Simulation summary

Task: estimate the vdW-DF result for C15 MgCu2.
Answer: volume per atom 15.1 A^3/atom
In the lab, it shows a volume of 14.42 Å³/atom (diffraction).

Q: What does PET-OMat-S+D3(BJ) (machine-learned potential) give for In3Ga2AlAs6 (space group P3m1)?
A: The lowest zone-centre optic mode frequency (negative when imaginary) is 27.66 cm-1.

Task: estimate the DFT (PBEsol) result for ordered CdSe0.5Te0.5 (space group P-3m1).
Answer: heat of formation -0.35 eV per atom

Q: What does DFT (PBEsol) give for In2AlAs3 (space group P3m1) (on the lattice of In2AlSb3)?
A: The average distance from each atom to its closest neighbor is 2.721 Å and the average distance from the As site to its 4 nearest neighbors is 2.771 Å.